Simulation summary

hybrid DFT (HSE06) gives rhombohedral Ca2BN2(N3) [R-3m, #166] a volume of 15.6 Å³ per atom.

DFT (r2SCAN) predicts that CaTcO3 [Pnma] has a density of 5.33 g/cm³ and a cohesive energy of 5.81 eV/atom.

hybrid DFT (HSE06) gives β-MnO2 a largest atomic moment of 2.52 μB, a magnetisation of 0.00 T and a lead of parallel spins over the best other order of -31 meV per magnetic atom. Experiment gives MnO2 (P42/mnm) an ordered moment of 2.34 μB (rutile, for Mn, neutron scattering).

vdW-DF-cx gives MgAl2H8 [C2] a density of 1.21 g/cm³ and an energy above competing phases of 80 meV/atom. Measurements on MgAl2H8 (P-3m1) find a density of 1.1 g/cm³.

DFT (r2SCAN) gives tetragonal KCo4Be2As2 [P4/mmm, #123] a bulk modulus of 64 GPa.

DFT (r2SCAN) gives GdCdAl3 [I4mm] a net magnetic moment of 0.00 μB per atom.

DFT (r2SCAN) predicts that orthorhombic Cs2FeAs2 [Ibam, #72] has a net magnetic moment of 0.00 μB per atom.

DFT (r2SCAN) predicts that Cs3As [Fm-3m] has a volume of 43.3 Å³ per atom. Experimentally, Cs3As (P63cm) has a volume of 46.77 Å³/atom (293 K, diffraction).

DFT (PBE) gives orthorhombic U4B15 [Amm2, #38] a density of 9.65 g/cm³, an energy above competing phases of 142 meV/atom, a cohesive energy of 6.63 eV/atom and a states at Fermi level of 0.76 per eV per atom.

DFT (r2SCAN) gives tetragonal NaAu2TaSe4 [P-42m, #111] a calculated band gap of 1.07 eV.

DFT (PBE) predicts that Cs3ScF6 [Fm-3m] has a volume of 23.4 Å³ per atom.

DFT (r2SCAN) gives tetragonal GeReO4 [I4_1md, #109] a net magnetic moment of 0.00 μB per atom.

r2SCAN+U predicts that triclinic Na3Fe6O10 [P1, #1] has a volume of 10.8 Å³ per atom.

DFT (PBE) predicts that tetragonal NbO(PO4) [P4/nmm, #129] has a net magnetic moment of 0.00 μB per atom.

PET-MAD, in a cluster expansion on structures that the potential relaxed and DFT didn't gives hexagonal TlLuTe2 [P6_3/mmc, #194] (pair: Lu Tl) (remark: or higher) a disordering temperature by a learned potential's cluster expansion of 4000 K and a temperature of full disorder by a learned potential's cluster expansion of 4000 K.

r2SCAN+rVV10 gives tetragonal RbCd4As3 [P4/mmm, #123] a net magnetic moment of 0.00 μB per atom.

hybrid DFT (HSE06) gives tetragonal Na2Yb2Bi2F [I4/mmm, #139] a calculated band gap of 0.00 eV.

DFT (PBE) gives tetragonal BaOs2As2 [I4/mmm, #139] a volume of 21.9 Å³ per atom.

r2SCAN+rVV10 predicts that cubic Ba3BeSe4 [I-43m, #217] has a volume of 28.6 Å³ per atom.

DFT (r2SCAN) gives monoclinic BaSrPI [P2_1/m, #11] a density of 4.21 g/cm³, an energy above competing phases of 5 meV/atom and a cohesive energy of 3.81 eV/atom.

DFT (r2SCAN) gives LaCu2O4 [C2/c] a density of 6.51 g/cm³ and an energy above competing phases of -17 meV/atom.

r2SCAN+U gives Ba2FeRhO6 [R-3m] a volume of 13.5 Å³ per atom.

DFT (PBE) predicts that LaNiTe [P63/mmc] has a volume of 23.6 Å³ per atom.

DFT (r2SCAN) predicts that monoclinic CuScTe2 [C2/m, #12] has a net magnetic moment of 0.00 μB per atom.

r2SCAN+rVV10 gives orthorhombic RbCdAuS2 [Pcca, #54] a volume of 26.6 Å³ per atom. As measured, RbCdAuS2 (Pcca) has a volume of 27.03 Å³/atom (diffraction).

DFT (r2SCAN) predicts that triclinic LiSeO3F [P1, #1] has a formation energy of -1.34 eV per atom.

r2SCAN+U gives monoclinic Be2CrF6 [C2/m, #12] a density of 2.47 g/cm³ and an energy above competing phases of 49 meV/atom.

DFT (PBE) gives Tb4Nb2O11 [P2] a density of 7.13 g/cm³ and an energy above competing phases of 100 meV/atom.

DFT (r2SCAN) gives Heusler compound Ru2CrSi a formation energy of -0.52 eV per atom.

r2SCAN+U predicts that orthorhombic LiNiSbO4 [Imma, #74] has a largest atomic moment of 1.69 μB, a magnetisation of 0.00 T and a lead of parallel spins over the best other order of -5 meV per magnetic atom.

r2SCAN+U predicts that TiOF2 [P6mm] (element: K) has a mean voltage of filling it with K of 2.40 V.

r2SCAN+U+rVV10 predicts that monoclinic Sr2MnWO6 [P2_1/c, #14] has a largest atomic moment of 4.18 μB, a magnetisation of 0.00 T and a lead of parallel spins over the best other order of -10 meV per magnetic atom. In experiments on it, the ordered moment is 4.54 μB (for Mn, 2.4 K, neutron powder diffraction).